MgCu2-type ZrW₂, +1% biaxial strain parallel to (110) | PBE | D(E) averaged from about 0.2 eV below to about 0.2 eV above EF 0.461 states/eV per atom
TiMoN (space group #109) | PBE | D(E) averaged from about 0.2 eV below to about 0.2 eV above EF 0.831 states/eV per atom
diyttrium carbide (space group #166), under an applied pressure of 1.5 GPa | PBE | D(E) averaged from about 0.2 eV below to about 0.2 eV above EF 0.913 states/eV per atom | average Fermi velocity 2.296 10⁵ m/s
D022 NbAl3 (space group I4/mmm), +2% uniaxial strain along [110] | PBE | D(E) averaged from about 0.2 eV below to about 0.2 eV above EF 0.136 states/eV per atom | E_strained − E_unstrained 5.527 meV per atom | axial stress under uniaxial loading (tensile positive) 5.391 GPa
ordered Sn₀.₃₇₅Si₀.₆₂₅ (space group #115), in the Ge₃Si₅ lattice | r²SCAN | D(E) averaged from about 0.2 eV below to about 0.2 eV above EF 0.023 states/eV per atom
AlB2-type yttrium diboride | r²SCAN | D(E) averaged from about 0.2 eV below to about 0.2 eV above EF 0.283 states/eV per atom | average Fermi velocity 6.584 10⁵ m/s | isotropically averaged Drude plasma energy 5.183 eV | Drude plasma frequency for light polarized in the basal plane 5.378 eV | free-carrier plasma energy in the c direction 4.768 eV | ρ0λ averaged over transport directions 12.34 10⁻¹⁶ Ω m²
titanium (space group #225), under an applied pressure of 12 GPa | r²SCAN | D(E) averaged from about 0.2 eV below to about 0.2 eV above EF 1.414 states/eV per atom | average Fermi velocity 3.957 10⁵ m/s | isotropically averaged Drude plasma energy 6.338 eV | ρ0λ averaged over transport directions 5.274 10⁻¹⁶ Ω m² [experiment: Ti (P63/mmc) at ambient pressure: plasma energy 2.52 eV (Drude fit by eye to infrared optical constants)]
anti-CdI2-type tantalum hemicarbide, +3% [0001] uniaxial strain | PBE | D(E) averaged from about 0.2 eV below to about 0.2 eV above EF 0.230 states/eV per atom | E_strained − E_unstrained 16.03 meV per atom | axial stress under uniaxial loading (tensile positive) 11.96 GPa